DFT results

[HSE06] CsAu [P213]: calculated band gap = 2.61 eV [expt.: CsAu (Pm-3m): optical gap 2.6 eV (optical absorption)]
[r2SCAN] LiVN2 [Pna21]: volume = 11.2 Å³ per atom
[r²SCAN+D3] SbF3 [R3m]: calculated band gap = 5.75 eV [expt.: SbF3 (Ama2): optical gap 4.3 eV (UV-vis-NIR absorption edge)]
[r2SCAN] MgMn₃Sn₂ [#99]: density = 5.85 g/cm³, energy above competing phases = 35 meV/atom, cohesive energy = 3.06 eV/atom, states at Fermi level = 0.31 per eV per atom